## W2MoPd (space group P4/nmm)
DFT-r2SCAN results
volume: 15.5 Å³/atom

## Ba2MgAs2 (space group Cmc21)
DFT-PBEsol results
volume: 31.5 Å³/atom

## Sn3TeSe8 (space group R-3m)
rVV10 results
volume: 27.8 Å³/atom

## TaMo3W2Al2 (space group I4mm)
DFT-r2SCAN results
volume: 15.8 Å³/atom

## Pt5Ga3 (space group Pbam)
GAM results
volume: 15.2 Å³/atom
experiment: Pt5Ga3 (Cmmm): volume 14.74 Å³/atom (diffraction)

## Y3AlS (space group R-3m)
DFT-PBEsol results
volume: 26.1 Å³/atom

## Ir8Al (space group I4/mmm)
DFT-PBEsol results
volume: 14.1 Å³/atom

## RuNi4 (space group I4/m)
r2SCAN+rVV10 results
volume: 10.9 Å³/atom